With r²SCAN, we obtain for SbI3 (C2/m) an electronic permittivity by r2SCAN of 6.55. Measurements on SbI3 (R-3) find an electronic permittivity of 4.4 (along c).
With r²SCAN, we obtain for YLaCs₂S₄ (R3̄m, No. 166) an electronic permittivity by r2SCAN of 4.49.
Calculations on ordered NaI₀.₂₅Br₀.₇₅ (Pm3̄m, No. 221) with r²SCAN yield an electronic permittivity by r2SCAN of 2.82.
With r²SCAN, we obtain for sodium aluminum molybdate (P3̄m1, No. 164) an electronic permittivity by r2SCAN of 3.14.
Calculations on Bi4Re2O13 (Pc) with r²SCAN yield an electronic permittivity by r2SCAN of 4.16.
With r²SCAN, we obtain for Cs2AgPSe4 (C2) an electronic permittivity by r2SCAN of 4.38.
With r²SCAN, we obtain for NbSeBr (R3m, No. 160) an electronic permittivity by r2SCAN of 11.42.
With r²SCAN, we obtain for AlSr₂SbO₆ (I4/m, No. 87) an electronic permittivity by r2SCAN of 3.64.
With r²SCAN, we obtain for Pb₅Ba₃S₈ (Pmm2, No. 25) an electronic permittivity by r2SCAN of 8.33.
With r²SCAN, we obtain for calcium titanate (P4/mbm, No. 127) an electronic permittivity by r2SCAN of 5.65. In the lab, CaTiO3 (Pnma) shows an electronic permittivity of 6 (square of refractive index).
With r²SCAN, we obtain for ordered Hf₀.₅Zr₀.₅Se₂S (Pm, No. 6) an electronic permittivity by r2SCAN of 9.20.
With r²SCAN, we obtain for Cd2GeSiAs4 (I-4) an electronic permittivity by r2SCAN of 12.65.
With r²SCAN, we obtain for rubidium thiocyanate (Cm, No. 8) an electronic permittivity by r2SCAN of 2.74.
Calculations on SnZrN₂ (R3m, No. 160) with r²SCAN yield an electronic permittivity by r2SCAN of 9.72.
Calculations on ordered Na₀.₅Li₀.₅MgAs (P4̄m2, No. 115) with r²SCAN yield an electronic permittivity by r2SCAN of 6.90.
With r²SCAN, we obtain for La₂CaO₃Te (C2/m, No. 12) an electronic permittivity by r2SCAN of 5.17.
Calculations on ordered Hg₀.₂₅Zn₀.₇₅O (I4̄m2, No. 119) with r²SCAN yield an electronic permittivity by r2SCAN of 4.79.
With r²SCAN, we obtain for NaAgI2 (Pmn21) an electronic permittivity by r2SCAN of 3.39.
With r²SCAN, we obtain for Pd₂TlSe₃ (R3̄m, No. 166) an electronic permittivity by r2SCAN of 17.08.
With r²SCAN, we obtain for TiMoO₁₀P₂ (C2/c, No. 15) an electronic permittivity by r2SCAN of 4.35.
With r²SCAN, we obtain for LiClF₂ (C2/c, No. 15) an electronic permittivity by r2SCAN of 2.49.
Calculations on CsRbPb2Br6 (I-42m) with r²SCAN yield an electronic permittivity by r2SCAN of 4.06.
Calculations on CsInO2 (Pna21) with r²SCAN yield an electronic permittivity by r2SCAN of 3.49.
With r²SCAN, we obtain for calcium hydride fluoride (Pnma, No. 62) an electronic permittivity by r2SCAN of 3.03.
With r²SCAN, we obtain for hexagonal lanthanum oxysulfide an electronic permittivity by r2SCAN of 4.87. When La2O2S (P-3m1) is measured, the electronic permittivity is 4.67.
With r²SCAN, we obtain for InYLi₂O₄ (I4̄m2, No. 119) an electronic permittivity by r2SCAN of 3.79.
With r²SCAN, we obtain for wurtzite zinc oxide an electronic permittivity by r2SCAN of 4.39. When it is measured, the electronic permittivity is 3.75 (wurtzite).
Calculations on Pb₂CaCl₆ (Immm, No. 71) with r²SCAN yield an electronic permittivity by r2SCAN of 3.89.
Calculations on NaZn2GaTe4 (I-42m) with r²SCAN yield an electronic permittivity by r2SCAN of 7.18.
With r²SCAN, we obtain for ScAgS₂ (P3m1, No. 156) an electronic permittivity by r2SCAN of 7.41.
Calculations on orthorhombic TlF (Pbcm) with r²SCAN yield an electronic permittivity by r2SCAN of 4.09.
Calculations on fergusonite lanthanum niobate (C2/c, No. 15) with r²SCAN yield an electronic permittivity by r2SCAN of 4.48.